Computed values

Within WC, SnZn₂LaAs in P4/nmm is found to have an E_form of -0.47 eV/atom.

Within GGA-PBEsol, Mn₂Y₂O₇ in Fd3̄m is found to have a cell volume per atom of 10.9 Å³/atom. Experiment gives it a volume of 11.03 Å³/atom (diffraction).

CuGaRbN₂ in P4̄m2 was studied in SevenNet-0 (machine-learned potential), where its E_form equals 0.14 eV/atom.

Ga₂BAs₂Sb in Cm was studied in PBE+D3 (remark: doubtful), where its density of states within about 0.2 eV of the Fermi energy equals 0.043 states/eV per atom.